Calculated properties

* VLuPO [Pmma], under biaxial strain of -1% in the (100) plane: MACE-MPA-0+D3(BJ) (machine-learned potential) energy relative to the unstrained cell 2.963 meV/atom, mean in-plane stress, positive in tension -2.904 GPa
* TiSi3O8 [P2/m], under biaxial strain of +1% in the (001) plane: optB88-vdW computed band gap 1.22 eV
* InB4P2As3 [Imm2]: GFN1-xTB (tight binding) (remark: doubtful: it relaxed to a cell whose proportions differ from the given one's by over 8%) elastic Debye temperature 531.3 K
* VMg3O4 [Cmmm]: WC magnetic moment 0.00 μB per atom
* ordered Cs0.5K0.5GeP [P3m1]: LAK median energy of the optical transitions 4.261 eV
* L12 Co3Pt, under biaxial strain of -1.6% in the (110) plane: PBEsol+DMFT largest lasting moment of a d shell in the paramagnet 0.813 μB, largest instantaneous moment of a d shell 1.642 μB, mass enhancement of the quasiparticles 2.195
* FeUS3 [Cmcm], [001] axis strained uniaxially by +2.4%: DFT (r2SCAN) (remark: doubtful: it relaxed to a cell whose proportions differ from the given one's by over 8%) volume 19.4 Å³ per atom
* AlMg8 [I4/mmm]: DFT-PBEsol density of states within about 0.2 eV of the Fermi level 0.396 states/eV per atom, shear modulus (Hill average) 21.68 GPa, Young's modulus (Hill average) 55.20 GPa, elastic constant C11 74.61 GPa, elastic constant C12 15.20 GPa, elastic constant C13 31.16 GPa
* HT-TiPtGe [Pnma]: r²SCAN+SOC volume 15.5 Å³ per atom
* Al3CoAg2 [P4/mmm]: PBEsol+SOC computed band gap 0.00 eV
* C7H6N4Te3 [P-1]: rVV10 (remark: without LO-TO splitting) highest zone-center phonon 3083 cm⁻¹
* CH6N3O4Re [P-1], at p = 2 GPa: rVV10 volume 9.4 Å³ per atom; vs experiment: CH6N3O4Re (P-1) at ambient pressure: volume = 10.30 Å³/atom (100 K, diffraction)
* C6H20Cl2N2O10 [C2/c]: rVV10 computed smallest direct gap 5.458 eV
* AlRuBi2O6 [R-3], under biaxial strain of +1% in the (0001) plane: DFT (r2SCAN) magnetic moment 0.10 μB per atom
* Co3Mn2Ge [P63/mmc]: HISS magnetic moment 2.20 μB per atom
* BiP [R3m], at p = 0.5 GPa: DFT-PBEsol density 8.114 g/cm³, mean distance to the nearest neighbour 2.744 Å, shortest distance from Bi to another atom 2.744 Å
* MgGe2 [P6/mmm]: DFT (LDA) formation energy 0.02 eV per atom
* Ag4Mg2Sr [I4/mmm], uniaxially strained by +3% along [110], zero transverse strain: DFT-PBEsol computed band gap 0.00 eV
* RuRh2Sr2 [Immm]: DFT-PBEsol density 7.349 g/cm³, mean distance to the nearest neighbour 2.779 Å, lattice constant a 4.206 Å, lattice constant b 5.403 Å, lattice constant c 9.587 Å, mean distance from the Ru site to its 4 nearest neighbours 2.538 Å
* Al3AuCoPdHf3 [P-6]: DFT (LDA) (remark: doubtful: it includes the strain energy of another functional's geometry) formation energy -0.66 eV per atom
* ZnLu2Ge2 [Immm]: BLYP computed band gap 0.00 eV
* C5H5NO3S [P21/c]: r²SCAN+D3(BJ) (remark: doubtful: two programs disagree under rVV10) lattice constant b 15.21 Å; vs experiment: b = 15.583 Å (single crystal, 298 K, single-crystal X-ray diffraction, on the paper's own axes)
* gamma-PbGe4O9: DFT-PBEsol (remark: doubtful) hole mass (harmonic mean over directions) 2.970 m_e
* AsO2 [I41/amd]: DFT (r2SCAN) density 4.839 g/cm³, mean distance to the nearest neighbour 1.990 Å, lattice constant a 3.876 Å, lattice constant c 9.770 Å, mean distance from the As site to its 6 nearest neighbours 1.990 Å